With PBE, we obtain for NaO (P-62m) (-2.4% biaxial strain in the (11-20) plane, other dimensions held) (remark: without LO-TO splitting) a highest-frequency Γ mode without LO–TO splitting of 853 cm⁻¹. When unstrained NaO (P-62m) is measured, the highest zone-centre phonon is 794 cm⁻¹ (powder, Raman).

Calculations on Pb<sub>3</sub>ZrTi<sub>2</sub>O<sub>9</sub> (Pm) with PBEsol yield a lattice parameter a of 5.785 Å, a b-axis lattice constant of 3.967 Å, a c-axis length of 8.938 Å, a density ρ of 8.003 g/cm^3, a mean nearest-neighbour (NN) spacing of 2.024 Å and a conventional-cell β of 105.5 degrees.

Calculations on Mg<sub>3</sub>HgSTe<sub>3</sub> (Pmm2) (+0.5% uniaxial strain along [100]) with PET-MAD-S 1.6 (machine-learned potential) yield a volume per atom of 31.4 Å³/atom.

With revTPSS, we obtain for Sr<sub>3</sub>AsSb (Pm-3m) a hole effective mass (harmonic mean over directions) of 0.097 m_0.

With r²SCAN, we obtain for ZrSiO<sub>4</sub> (P2) (on the lattice of TiSiO4) an electron effective mass of 0.88 m_0.

Calculations on Sc2O3 (R-3c) with PBEsol (remark: without LO-TO splitting) yield a highest-frequency Γ mode without LO–TO splitting of 638 cm⁻¹. Experimentally, Sc2O3 (Ia-3) has a highest zone-centre phonon of 669 cm⁻¹ (powder, Raman).

Calculations on Al<sub>2</sub>CS (R3m) with PET-OMAD-S (machine-learned potential) yield a bulk modulus of 99 GPa.

Calculations on LaNiCoGe2 (I-4m2) with RPBE (remark: doubtful: it includes the strain energy of another functional's geometry) yield a formation energy from the elements of -0.51 eV atom⁻¹.

With HSE06@PBE, we obtain for cubic perovskite LaAlO<sub>3</sub> a theoretical VBM–CBM gap of 5.17 eV. Measurements on LaAlO3 (perovskite) find a band gap of 5.6 eV (d-state bandgap).

Calculations on TaMoGe2Si2 (Cm) with PET-OMAD-S (machine-learned potential) yield an isotropic shear modulus μ (Hill approximation) of 123.3 GPa and a Young's modulus (Voigt–Reuss–Hill average) of 298.4 GPa.

Calculations on 2H-WSe<sub>2</sub> (P6<sub>3</sub>/mmc) (-1.5% biaxial strain in the (0001) plane) with GFN1-xTB (tight binding) yield a strain-induced change in total energy of 5.487 meV atom⁻¹ and a ⟨σ<sub>∥</sub>⟩ (tension positive) of -3.192 GPa.

Calculations on Ti<sub>2</sub>NiCN<sub>2</sub> (P3m1) with MACE-MPA-0 (machine-learned potential) yield a formation energy from the elements of -0.80 eV atom⁻¹.

With PET-OMat-S (machine-learned potential), we obtain for Cs<sub>2</sub>Sn<sub>2</sub>Cl<sub>3</sub>Br<sub>3</sub> (Pmmm) a volume per atom of 38.5 Å³/atom.

Calculations on Cd<sub>6</sub>S<sub>3</sub>Se<sub>2</sub>Te (P4/mmm) (on the lattice of Sn6S3Se2Te) with PBE (remark: doubtful) yield an electronic DOS in a window of about ±0.4 eV centered on the Fermi energy of 0.230 states/eV per atom.

Calculations on Sn<sub>2</sub>ZrHfO<sub>6</sub> (Pmm2) with MACE-MPA-0 (machine-learned potential) (remark: without LO-TO splitting) yield a highest-frequency Γ mode without LO–TO splitting of 660 cm⁻¹.

With RPBE, we obtain for NbMoO<sub>5</sub> (Amm2) (-1.5% uniaxial strain along [001]) an electronic DOS in a window of about ±0.2 eV centered on the Fermi energy of 0.260 states/eV per atom, a spin polarization ratio near the Fermi energy of 35.24 % and a maximum local spin moment of 0.549 μ_B.

With RPBE, we obtain for InScO<sub>3</sub> (C2/m) a formation energy from the elements of -2.35 eV atom⁻¹.

Calculations on a two-dimensional crystal of Hg<sub>6</sub>Si<sub>2</sub>O<sub>7</sub> (+2.4% uniaxial strain along a shortest lattice vector) with PBE yield a strain-induced change in total energy of 0.514 meV atom⁻¹ and a uniaxial stress as force per unit width (positive for tension) of 0.300 N/m.

Calculations on La2FeO4 (Cmce) with PBE+U yield a net magnetic moment μ of 0.00 Bohr magnetons per atom.

With PBE, we obtain for cubic BaZrO3 (Pm-3m) (+1.2% biaxial strain in the (110) plane) a frequency of the lowest Γ-point optical mode (negative values denote imaginary frequencies) of 76.78 cm⁻¹.

With r²SCAN, we obtain for Zr<sub>2</sub>TiSiO<sub>8</sub> (Cmmm) (-1% uniaxial strain along [100]) (remark: doubtful) an electron effective mass of 1.81 m_0.

With CHGNet 0.3.0 (machine-learned potential), we obtain for PdTe2 (P-3m1) (+3.6% biaxial strain in the (0001) plane, other dimensions held) a strain-induced change in total energy of 11.05 meV atom⁻¹ and a ⟨σ<sub>∥</sub>⟩ (tension positive) of 1.306 GPa.

Calculations on WTaSi<sub>2</sub> (P-6m2) with LDA yield a volume per atom of 14.9 Å³/atom.

With rigid-ion Morse (force field), we obtain for GeSiO<sub>4</sub> (Cmmm) (+2% biaxial strain in the (100) plane) a volume per atom of 9.1 Å³/atom.